{"formula": "rhombohedral Mg3CdZn3O7", "sg": "R3m, #160", "case": "(0001) plane strained biaxially by -1.2%", "xc": "DFT (r2SCAN)", "electron band mass [m₀]": 0.33}
{"formula": "orthorhombic SrAl2O4", "sg": "Ama2, #40", "measured": "SrAl2O4 (P21): optical gap = 6.5 eV (onset of fundamental absorption in VUV spectra)", "xc": "TASK", "theoretical E_gap [eV]": 6.52}
{"formula": "tetragonal Sc4Pt3Zn", "sg": "P4/mmm, #123", "xc": "MACE-MPA-0 (machine-learned potential)", "volume per atom [A^3/atom]": 18.0}
{"formula": "C11b Cr2Al", "sg": "I4/mmm", "case": "-2% uniaxial strain along [100]", "xc": "MS-B86bl", "theoretical E_gap [eV]": 0.00}
{"formula": "rhombohedral Sr2TeCl2", "sg": "R-3m, #166", "xc": "vdW-DF-cx", "incompressibility [GPa]": 28}
{"formula": "tetragonal SrY4Ag5", "sg": "P4/mmm, #123", "xc": "PBEsol+SOC", "remark": "doubtful", "near-Fermi-level density of states (DOS, window half-width ≈ 0.2 eV) [states/eV per atom]": 0.698}
{"formula": "monoclinic Au2Co2TeO6", "sg": "C2/m, #12", "xc": "MACE-MPA-0 (machine-learned potential)", "remark": "without LO-TO splitting", "highest optical phonon frequency at Γ [cm-1]": 584}
{"formula": "monoclinic TiWNi2Si2", "sg": "P21/m, #11", "xc": "DFT (r2SCAN)", "min. W–1NN distance [angstrom]": 2.557, "largest W–ligand distance in the first coordination shell [angstrom]": 3.233}